{"compound": "Zn₂RhCa", "space_group": "R3m", "system": "on the lattice of CaAgZn2", "method": "r²SCAN", "room-temperature resistivity [μΩ·cm]": 24}
{"compound": "Pt₂Mo", "space_group": "Fd3̄m", "method": "MS2", "cell volume per atom [A^3/atom]": 16, "experimental value": "Pt2Mo (Immm): volume 14.77 Å³/atom (diffraction)"}